* GaAl(H₂S)BrCl₅·H₂O in P1: HSE06 theoretical smallest direct band-gap energy Eg,dir 5.35 eV
* radium gallium nitride (Ra₃GaN₃) in P2₁/c: HSE06 theoretical smallest direct band-gap energy Eg,dir 1.53 eV
* cesium cadmium tin telluride (Cs₂CdSnTe₄) in I4̄2m: HSE06 theoretical smallest direct band-gap energy Eg,dir 2.10 eV
* ZnSeS in P2₁3: HSE06 theoretical smallest direct band-gap energy Eg,dir 2.35 eV
* Na8Li(CN2)3(N3)3 in R3m: HSE06 theoretical smallest direct band-gap energy Eg,dir 4.17 eV
* NHF6 in R3m: HSE06 theoretical smallest direct band-gap energy Eg,dir 5.21 eV
* Ag₃PSe₄ in Pmn2₁: HSE06 theoretical smallest direct band-gap energy Eg,dir 1.58 eV
* holmium tungsten oxide (Ho₆WO₁₂) in R3̄: HSE06 (remark: 4f levels left out) theoretical smallest direct band-gap energy Eg,dir 4.55 eV
* ilmenite-type MgGeO₃: HSE06 theoretical smallest direct band-gap energy Eg,dir 6.15 eV, theoretical density 4.97 g/cc, ΔE vs. competing phases 14 meV per atom [observed: density = 4.97 g/cm³ (ilmenite); MgGeO3 (Pbca): optical gap = 5.68 eV (polycrystal, 295 K, diffuse reflectance)]
* ScSbSe3 in Pnma: r2SCAN+rVV10 theoretical smallest direct band-gap energy Eg,dir 1.51 eV
* YAlS3 in Ama2: r2SCAN+rVV10 theoretical smallest direct band-gap energy Eg,dir 2.68 eV
* Li₅AgIn₄Al₂Te₁₂ in C2: HSE06 theoretical smallest direct band-gap energy Eg,dir 2.28 eV
* hafnium zirconium oxide (HfZrO₄) in I4̄m2: HSE06 theoretical smallest direct band-gap energy Eg,dir 5.94 eV
* K-Sn-Bi compound K₈SnBi₄ in Fd3̄m: HSE06 theoretical smallest direct band-gap energy Eg,dir 0.45 eV
* Ca₂(O₂)Cl₂ in P3̄m1: HSE06 theoretical smallest direct band-gap energy Eg,dir 5.60 eV
* cesium gallium phosphide (CsGaP₂) in P2₁/c: HSE06 theoretical smallest direct band-gap energy Eg,dir 2.66 eV
* GdW₂O₆N in Pa3̄: HSE06 theoretical smallest direct band-gap energy Eg,dir 4.69 eV
* pre-perovskite PbTiO₃: HSE06 theoretical smallest direct band-gap energy Eg,dir 3.61 eV, theoretical density 6.80 g/cc, ΔE vs. competing phases -18 meV per atom [observed: PbTiO3 (P4mm): density = 7.9 g/cm³ (single crystal)]
* rubidium lutetium fluoride (RbLuF₄) in Cmcm: HSE06 theoretical smallest direct band-gap energy Eg,dir 8.24 eV
* copper zinc tin oxide (Cu₂ZnSnO₄) in C2/m: HSE06 theoretical smallest direct band-gap energy Eg,dir 2.07 eV, theoretical density 6.21 g/cc, ΔE vs. competing phases 22 meV per atom
* MnSb₂S₄ in R3̄m: HSE06 theoretical smallest direct band-gap energy Eg,dir 1.29 eV
* strontium oxide (SrO₂) in Cmce: HSE06 theoretical smallest direct band-gap energy Eg,dir 5.44 eV
* MgPd3O7 in P-1: r2SCAN theoretical smallest direct band-gap energy Eg,dir 0.42 eV
* Be₂Sn₂AsP₃ in C2: HSE06 theoretical smallest direct band-gap energy Eg,dir 1.62 eV